According to r2SCAN meta-GGA, RhAl₂ (space group Fm-3m) has a G-modulus of 40 GPa and a Young modulus of 110 GPa.
At the r2SCAN meta-GGA level, PtCuAl₄ (space group P4/mmm) shows a bulk elastic modulus of 121 GPa.
At the r2SCAN meta-GGA level, the (010) surface of Ba4Si2O (space group P21/m) shows an adsorption energy of intact N₂ (r²SCAN) of -1.02 eV.
According to r2SCAN meta-GGA, La₂Pd₅Ga₃ (space group P-4m2) has a density of 8.70 g/cc, an energy above the lowest-energy combination of other phases of 43 meV/atom, a cohesive energy per atom of 4.51 eV atom⁻¹ and a DOS(E_F) of 0.45 per eV per atom.
According to RPBE, a (01-18)-oriented Zr₄CN₃ surface (space group R-3m) (slab: large) has a hydrogen adsorption energy calculated with the RPBE functional of -0.03 eV.
According to HSE06+D3, schmitterite (uranyl tellurite) has a ΔH_f of -2.31 eV atom⁻¹. In the lab, it shows a formation enthalpy of -1605 kJ/mol (298.15 K, National Bureau of Standards evaluation of thermochemical measurements).
According to r2SCANh, SrEuMnO4 (space group I4mm) has a volume per atom of 12.8 Å^3/atom.
According to HSE06 hybrid DFT, Zn2InPN4 (space group Pc) has a calculated minimum direct band gap of 3.07 eV, a calculated E_g (with SOC) of 2.96 eV, a density of 5.96 g/cc and an energy above the lowest-energy combination of other phases of 10 meV/atom.